{"compound": "GaAl4As5", "space_group": "I-4m2", "method": "PET-OMAD-S (machine-learned potential)", "energy of formation [eV/atom]": -0.41}
{"compound": "palladium nickel fluoride (PdNiF6)", "space_group": "R-3", "method": "r²SCANh", "net moment [μB/atom]": 0.25, "measured": "saturation moment per atom 0.177 μB (LiSbF6 type, 4.2 K, magnetization vs 1/H)"}
{"compound": "Ga2Al4N3P3", "space_group": "Cm", "method": "PBEsol", "shear modulus (Hill average) [GPa]": 64.27, "Young's modulus (Hill average) [GPa]": 164.2, "Poisson's ratio (Hill average)": 0.277, "Vickers hardness (empirical estimate) [GPa]": 9.705, "longitudinal speed of sound in a polycrystal [km/s]": 7.688, "transverse speed of sound in a polycrystal [km/s]": 4.270}
{"compound": "ordered AuMg0.5Zn0.5", "space_group": "P4/mmm", "method": "LAK", "remark": "doubtful: it includes the strain energy of another functional's geometry", "energy of formation [eV/atom]": -0.34}
{"compound": "TaMoCN", "space_group": "Imm2", "method": "r2SCAN", "energy of formation [eV/atom]": -0.73}
{"compound": "tantalum hafnium vanadium nitride (TaHfVN3)", "space_group": "P-6", "method": "PBEsol", "volume [Å³/atom]": 10.8}
{"compound": "Sb3Se2", "space_group": "R-3m", "system": "(0001) in-plane biaxial strain of -2.4%", "method": "r²SCAN+SOC", "calculated band gap [eV]": 0.00}
{"compound": "Sn3Pb5 intermetallic", "space_group": "P-43m", "method": "MS1", "energy of formation [eV/atom]": 0.12}
{"compound": "MgPt2Ni", "space_group": "C2/m", "method": "MACE-MPA-0 (machine-learned potential)", "volume [Å³/atom]": 14.4}
{"compound": "MgYCo4", "space_group": "F-43m", "method": "r2SCAN", "remark": "without LO-TO splitting", "top optical phonon [cm-1]": 275}
{"compound": "tellurium disulfide (TeS2)", "space_group": "C2", "system": "(100) in-plane biaxial strain of +3.6%", "method": "rev-vdW-DF2", "remark": "doubtful: it relaxed to a cell whose proportions differ from the given one's by over 8%", "energy relative to the unstrained cell [meV/atom]": 9.796, "mean in-plane stress, positive in tension [GPa]": 1.744}
{"compound": "ruthenium diselenide (RuSe2)", "space_group": "P42/mnm", "method": "WC", "volume [Å³/atom]": 20.4, "measured": "RuSe2 (Pa-3): volume 17.41 Å³/atom (diffraction)"}
{"compound": "NiAgSn intermetallic", "space_group": "I4/mmm", "method": "PBEsol", "remark": "without LO-TO splitting", "top optical phonon [cm-1]": 210}
{"compound": "normal spinel magnesium aluminate", "system": "(111) in-plane biaxial strain of -0.8%", "method": "PET-MAD-S 1.6+D3(BJ) (machine-learned potential)", "mean lattice thermal conductivity at 300 K [W/(m K)]": 39.02, "lattice thermal conductivity across the c axis at 300 K [W/(m K)]": 38.56, "lattice thermal conductivity along the c axis at 300 K [W/(m K)]": 39.95, "mean lattice thermal conductivity at 300 K with a single isotope of each element [W/(m K)]": 39.64, "measured": "unstrained MgAl2O4 (spinel, Fd-3m): thermal conductivity 0.15 W/(cm K) (single crystal, 298 K), thermal conductivity 15.1 W/(m K) (ceramic)"}
{"compound": "cesium thallium gallium chloride (Cs2TlGaCl6)", "space_group": "Fm-3m", "method": "DSH", "calculated band gap [eV]": 4.60}
{"compound": "Ti2MoGeSi5", "space_group": "C2", "method": "LDA", "volume [Å³/atom]": 13.7}